Computed values

[DFT-PBEsol] MgSiN2 in P3m1: calculated E_g = 1.57 eV [experimental value: MgSiN2 (Pna21): band gap 5.6 eV (X-ray emission and absorption)]
[GLLB-SC] Sc2Ge2S5 in P-3m1: calculated E_g = 1.56 eV
[GLLB-SC] ordered Ge0.5Si0.5O2 (100) surface in Pmn2_1, thickness t = 8.4 Å: calculated E_g = 3.30 eV
[PBEsol+D3(BJ)] epsilon-Cu3Sn (100) surface in Pmmn, thickness t = 4.3 Å: calculated E_g = 0.00 eV [experimental value: bulk Cu3Sn (Cmcm): band gap 0 eV (metallic, no gap)]
[DFT-PBEsol] Na2InAl in I-4m2: calculated E_g = 0.00 eV
[HSE06+D3(BJ)] GeO2 in P1: calculated E_g = 5.54 eV [experimental value: GeO2 (amorphous): optical gap 5.6 eV (absorption edge, fused glass)]
[DFT-HSE06] cubic perovskite YAlO3 in Pm-3m: calculated E_g = 4.41 eV
[GW (G0W0@PBE)] SiSeS in I2_12_12_1: calculated E_g = 3.63 eV
[HSE06@PBE] ordered AlP0.5Sb0.5 (010) surface in Cm, thickness t = 4.1 Å: calculated E_g = 2.39 eV
[DFT-PBE] Ta3WS8, atomically thin sheet: calculated E_g = 0.00 eV
[DFT-PBE] ordered Sc0.5Al0.5N, (110) surface slab, ≈8-Å-thick layer, film plane {100} in the underlying cubic frame, outermost Sc exchanged for Ga: calculated E_g = 1.23 eV
[HSE06@PBE] ε-GaTe in P-6m2, atomically thin sheet, 2-layer: calculated E_g = 1.36 eV [experimental value: GaTe (C2/m): band gap 1.67 eV (nanostructure, 4 layers, room-temperature photoluminescence peak)]